First-principles data

Crystal, Space group, System, Method, Result, measured
Na4Mn3FeO8, P2/m, -, PBE+U, cell parameter a 5.623 angstrom; unit cell dimension b 5.887 angstrom; cell length c 5.826 angstrom; β angle of the conventional unit cell 111.9 deg, -
ferruccite (NaBF4), -, +1% (001) biaxial strain, GGA-PBE, cell parameter a 7.004 angstrom; unit cell dimension b 6.377 angstrom; cell length c 6.900 angstrom; density ρ 2.366 g/cm3; mean nearest-neighbor separation 1.570 angstrom; minimum first-shell coordination distance d_min of B 1.416 angstrom, "NaBF4 (Cmcm): a = 6.842, b = 6.272, c = 6.795 Å (293 K, synchrotron powder XRD, on the paper's own axes); unstrained NaBF4 (orthorhombic, Cmcm): density = 2.47 g/cm³ (293 K)"
titanium cobalt silicide (TiCoSi), "Pnma, orthorhombic", -1.5% uniaxial deformation along [010], GGA-PBE, cell parameter a 6.145 angstrom; unit cell dimension b 3.657 angstrom; cell length c 6.943 angstrom; density ρ 5.742 g/cm3; mean nearest-neighbor separation 2.387 angstrom; minimum first-shell coordination distance d_min of Si 2.278 angstrom, "TiCoSi (Pnma): a = 6.1 Å (powder, Guinier X-ray diffraction, on the paper's own axes)"
platinum nickel silicide (PtNiSi2), "Pmn21, orthorhombic", -, GGA-PBE, cell parameter a 3.505 angstrom; unit cell dimension b 5.410 angstrom; cell length c 5.857 angstrom; density ρ 9.268 g/cm3; mean nearest-neighbor separation 2.367 angstrom; minimum first-shell coordination distance d_min of Ni 2.371 angstrom, -
WSnS3Se, P3m1, -1% biaxial strain in the (0001) plane, PBE+D3(BJ), cell parameter a 3.322 angstrom; cell length c 12.54 angstrom; density ρ 6.620 g/cm3; mean nearest-neighbor separation 2.523 angstrom; minimum first-shell coordination distance d_min of W 2.446 angstrom; distance from W to its farthest first-shell neighbor 2.447 angstrom, -
Ge7Si, "Cmm2, orthorhombic", -1% (001) biaxial strain, r²SCAN, cell parameter a 7.863 angstrom; unit cell dimension b 12.99 angstrom; cell length c 6.903 angstrom; density ρ 5.052 g/cm3; mean nearest-neighbor separation 2.405 angstrom; minimum first-shell coordination distance d_min of Ge 2.387 angstrom, -
PtSi5C5Sn, P3m1, +2.4% uniaxial strain along [1-100], GGA-PBEsol, cell parameter a 3.215 angstrom; cell length c 16.98 angstrom; density ρ 5.704 g/cm3; mean nearest-neighbor separation 1.934 angstrom; minimum first-shell coordination distance d_min of C 1.843 angstrom; distance from C to its farthest first-shell neighbor 2.172 angstrom, -
AuI, P42/ncm, +4.5% biaxial strain in the (001) plane, PBE+D3(BJ), cell parameter a 4.462 angstrom; cell length c 13.11 angstrom; density ρ 8.241 g/cm3; mean nearest-neighbor separation 2.614 angstrom; minimum first-shell coordination distance d_min of Au 2.614 angstrom; distance from Au to its farthest first-shell neighbor 2.614 angstrom, "unstrained AuI (P42/ncm): density = 8.25 g/cm³ (293 K, pycnometry); unstrained AuI (tetragonal, P42/ncm): a = 4.35, c = 13.73 Å (powder)"
Ag-Cu-Pd-Sn compound AgCuPdSn, "Pm, monoclinic", -1.2% (100) biaxial strain, r²SCAN, cell parameter a 5.112 angstrom; unit cell dimension b 4.466 angstrom; cell length c 5.669 angstrom; density ρ 10.18 g/cm3; mean nearest-neighbor separation 2.727 angstrom; minimum first-shell coordination distance d_min of Cu 2.713 angstrom, -
Sn-Al compound SnAl2, "Immm, orthorhombic", +1.6% (010) biaxial strain, GGA-PBE, cell parameter a 3.125 angstrom; unit cell dimension b 3.895 angstrom; cell length c 10.40 angstrom; density ρ 4.530 g/cm3; mean nearest-neighbor separation 2.930 angstrom; minimum first-shell coordination distance d_min of Al 2.833 angstrom, -
potassium lead zinc bromide (K2PbZnBr6), "P4/mmm, tetragonal", at p = 1.5 GPa, GGA-PBE, cell parameter a 5.656 angstrom; cell length c 10.76 angstrom; density ρ 4.005 g/cm3; mean nearest-neighbor separation 2.862 angstrom; average distance from the K site to its 12 nearest neighbors 3.945 angstrom, -
Ag3Cu3Sn2, Pmm2, -1.5% biaxial strain in the (100) plane, LDA, cell parameter a 4.548 angstrom; unit cell dimension b 5.629 angstrom; cell length c 4.816 angstrom; density ρ 10.12 g/cm3; mean nearest-neighbor separation 2.684 angstrom; minimum first-shell coordination distance d_min of Cu 2.661 angstrom, -